[DFT-LDA] Pt2In (P63/mmc), -1% biaxial strain in the (0001) plane: density of states N(E) averaged over approximately E_F ± 0.2 eV = 0.288 states/eV per atom
[DFT (PBEsol)] hexagonal Ta3GaC2 (P63/mmc): E_form = -0.6 eV per atom
[r2SCAN meta-GGA] orthorhombic La2Pt3Hg3 (Amm2): longest Pt–X distance (X = first-shell neighbor) = 3.140 angstrom
[DFT-LDA] trigonal FeCoRuGe (P3m1), P3m1 ordering, 33% unlike pairs: net spin moment = 1.1 μB per atom [lab value: FeCoRuGe (F-43m): saturation moment per atom = 1.25 μB (5 K, isothermal magnetisation)]